First-principles data

rhombohedral BaCdS2O8 in No. 148, lattice parameters set to BaMgS2O8 values
functional: DFT-r2SCAN
mean nearest-neighbour (NN) spacing: 1.659 Å
average Cd-site bond length (6 nearest neighbors): 2.270 Å

BaPdGe3 in I4mm, at 1 GPa
functional: DFT-r2SCAN
lattice parameter a: 4.569 Å
unit cell dimension c: 10.31 Å
ρ: 7.121 g/cm^3
mean nearest-neighbour (NN) spacing: 2.722 Å
shortest Ba–X distance (X in the first shell): 3.408 Å
distance from barium to the furthest atom in its first coordination sphere: 3.648 Å
experimental value: BaPdGe3 (I4mm) at ambient pressure: a = 4.551 Å (single crystal, single-crystal X-ray diffraction)

Ag2GeTe3 in Imm2
functional: PET-OMat-S (machine-learned potential)
remark: without LO-TO splitting
highest optical phonon frequency at Γ: 209 1/cm

trigonal Rb6OTe2 in No. 164
functional: SevenNet-l3i5 (machine-learned potential)
G_VRH: 6.97 GPa
aggregate Young's modulus Y (VRH): 18.29 GPa
C11: 26.88 GPa
C12: 10.19 GPa
C13: 11.43 GPa
C33: 25.53 GPa

cubic FeNbF6 in No. 225, (001)-plane biaxial strain: +0.5%
functional: DFT (LDA)
density of states N(E) averaged over approximately EF ± 0.2 eV: 0.554 states/eV per atom
spin polarization near the Fermi level: -99.99 %
maximum atom-resolved spin moment: 3.532 Bohr magnetons
total energy per atom referenced to zero strain: 0.635 meV/atom
average of the two in-plane principal stresses (tension taken as positive): 1.234 GPa

rhombohedral Na2InSbBr6 in No. 146
functional: DFT-r2SCAN
V/N: 33.5 Å³/atom

cubic TiRuTe in No. 216
functional: DFT-PBEsol
remark: without LO-TO splitting
highest optical phonon frequency at Γ: 235 1/cm

tetragonal ZrRhAuZn in No. 119
functional: AM05
V/N: 15.9 Å³/atom

SnHfO3 in R3m
functional: DFT-PBEsol
C13: 84.30 GPa
C33: 162.5 GPa
C44: 52.04 GPa
polycrystalline Poisson's ratio ν (Hill average): 0.312
isotropic aggregate VP: 5.084 km s⁻¹
vt (polycrystal): 2.656 km s⁻¹

triclinic ordered Ga2Te0.5Se2.5 in No. 1
functional: PET-OMat-S (machine-learned potential)
K0: 27 GPa

trigonal RbHgInF6 in No. 149
functional: DFT-HSE06
computed band-gap energy: 4.97 eV

Ba3B2Ti3O12 in P-62m, +1.6% biaxial strain in the (0001) plane, other dimensions held
functional: DFT-r2SCAN
computed band-gap energy: 2.60 eV

tetragonal Al2CS in No. 115
functional: DFT (LDA)
computed band-gap energy: 0.33 eV

zeta-V4C3
functional: DFT-PBEsol
V/N: 9.5 Å³/atom

rhombohedral V6Mo in No. 148
functional: DFT-HSE06
E_f: -0.05 eV/atom

orthorhombic Ti2PtPdSi2 in No. 31
functional: TASK
computed band-gap energy: 0.00 eV

monoclinic SrSnNb2O8 in No. 12
functional: DFT-PBEsol
E_f: -2.50 eV/atom

L10 AuCu, +2% strain applied along the [100] axis
functional: r2SCAN+SOC
V/N: 14.4 Å³/atom
experimental value: unstrained AuCu (P4/mmm): volume 14.39 Å³/atom (diffraction)

hexagonal Cr3N in No. 182, (0001)-plane biaxial strain: -3%
functional: DFT-r2SCAN
lattice parameter a: 4.494 Å
unit cell dimension c: 4.431 Å
ρ: 7.285 g/cm^3
mean nearest-neighbour (NN) spacing: 1.885 Å
shortest Cr–X distance (X in the first shell): 1.885 Å
distance from chromium to the furthest atom in its first coordination sphere: 1.885 Å

LaPdGa2Si in I4mm
functional: PET-MAD-S 1.6 (machine-learned potential)
min. optical phonon freq. at Γ (imag. as negative): 92.84 1/cm

orthorhombic V5Ir in No. 65
functional: DFT-HSE06
computed band-gap energy: 0.00 eV

MgAgCl3 in R-3, +4.5% biaxial strain in the (0001) plane
functional: DFT-PBEsol
V/N: 22.7 Å³/atom

monoclinic ScSbV2O8 in No. 3
functional: DFT-r2SCAN
remark: without LO-TO splitting
highest optical phonon frequency at Γ: 939 1/cm

trigonal barium metatantalate in No. 162, (11-20)-plane biaxial strain: -1.5%
functional: HISS
computed band-gap energy: 6.75 eV
experimental value: unstrained BaTa2O6 (orthorhombic): band gap 4.1 eV